First-principles data

According to DFT-r2SCAN, orthorhombic ZrTa₂B₂C (Cmmm) has a net magnetization of 0.00 Bohr magnetons per atom. At the r2SCAN+rVV10 level, monoclinic Te₁₅Br₂Cl₂ (C2) shows a net magnetization of 0.00 Bohr magnetons per atom. According to r2SCAN+rVV10, rhombohedral NaNi₂S₃ (R-3m) has a net magnetization of 0.00 Bohr magnetons per atom. According to DFT-r2SCAN, cubic Mg₂Pb (Fm-3m) has a net magnetization of 0.00 Bohr magnetons per atom. According to DFT-r2SCAN, monoclinic Li₉Sm₂Tl₅ (C2) (remark: 4f moments left out) has a net magnetization of 0.00 Bohr magnetons per atom. At the DFT-r2SCAN level, orthorhombic KClO₃ (Pnma) shows a net magnetization of 0.00 Bohr magnetons per atom. At the DFT-PBE level, monoclinic CsLaGeS₄ (P2₁) shows a net magnetization of 0.00 Bohr magnetons per atom. According to DFT-r2SCAN, hcp FeH (P63/mmc) has a net magnetization of 1.28 Bohr magnetons per atom. Experimentally, FeH (ε' (double hcp), P63/mmc) has a saturation moment per atom of 1.1 μB (0 K, approximate, x about 1). At the r2SCAN+U level, orthorhombic Co₂F₇ (Cmcm) (remark: the magnetic order is undecided) shows a net magnetization of 0.11 Bohr magnetons per atom. At the DFT-r2SCAN level, tetragonal Ni₂Pd₄CuZn (I4/mmm) (remark: the magnetic order is undecided) shows a net magnetization of 0.32 Bohr magnetons per atom. At the DFT-r2SCAN level, tetragonal Th₃PaO₈ (I4/mmm) (remark: the magnetic order is undecided) shows a net magnetization of 0.08 Bohr magnetons per atom. At the HSE06+D3 level, tetragonal VOF₂ (P4mm) shows a net magnetization of 0.00 Bohr magnetons per atom. At the DFT-r2SCAN level, monoclinic Na₃MgNbO₅ (C2) shows a net magnetization of 0.00 Bohr magnetons per atom. At the r2SCAN+rVV10 level, orthorhombic YCuMgS₃ (Cmcm) shows a net magnetization of 0.00 Bohr magnetons per atom. At the r2SCAN+U level, trigonal RbHg₂TiF₆ (P312) shows a net magnetization of 0.00 Bohr magnetons per atom. According to r2SCAN+rVV10, monoclinic EuSO₃ (P2₁/m) (remark: the magnetic order is undecided) has a net magnetization of 1.40 Bohr magnetons per atom. According to DFT-r2SCAN, monoclinic CaOsSiO₅ (C2/c) has a net magnetization of 0.00 Bohr magnetons per atom. At the r2SCAN+rVV10 level, tetragonal RbSiF₅ (P4/mmm) shows a net magnetization of 0.00 Bohr magnetons per atom. At the DFT-r2SCAN level, tetragonal Ba₂ThF₈ (I4/mmm) shows a net magnetization of 0.00 Bohr magnetons per atom. At the DFT-PBE level, Sc(BH4)H2 (P-3) shows a net magnetization of 0.00 Bohr magnetons per atom. According to DFT-r2SCAN, orthorhombic NbFe₄Al₅ (Cmmm) has a net magnetization of 0.00 Bohr magnetons per atom. According to DFT-r2SCAN, orthorhombic Gd₃GaC₃ (Pmma) has a net magnetization of 0.00 Bohr magnetons per atom. At the DFT-r2SCAN level, tetragonal Cs₃PdH₃ (P4/mmm) shows a net magnetization of 0.00 Bohr magnetons per atom. At the r2SCAN+rVV10 level, Cs2ThUSe6 (Fm-3m) shows a net magnetization of 0.00 Bohr magnetons per atom. According to DFT-r2SCAN, monoclinic CsHP₂O₆ (C2) has a net magnetization of 0.00 Bohr magnetons per atom. At the DFT-r2SCAN level, cubic Rh₂MnPb (Fm-3m) shows a net magnetization of 1.26 Bohr magnetons per atom. In the lab, it shows a net moment of 1.03 μB/atom. At the r2SCAN+rVV10 level, NiI2 (Pnma) shows a net magnetization of 0.00 Bohr magnetons per atom. At the r2SCAN+rVV10 level, tetragonal CsCuCl₃ (P4/m) shows a net magnetization of 0.00 Bohr magnetons per atom. At the DFT-r2SCAN level, MgNi3C (Pm-3m) (remark: the magnetic order is undecided) shows a net magnetization of 0.11 Bohr magnetons per atom. At the DFT-r2SCAN level, monoclinic Na₄P₂O₇ (Cm) shows a net magnetization of 0.00 Bohr magnetons per atom. According to DFT-PBE, LiAlGe (F-43m) has a net magnetization of 0.00 Bohr magnetons per atom. At the DFT-r2SCAN level, tetragonal Sc₂MnIr₅B₂ (P4/mbm) shows a net magnetization of 0.00 Bohr magnetons per atom. Experimentally, it has a saturation moment per atom of 0.12 μB (approximate).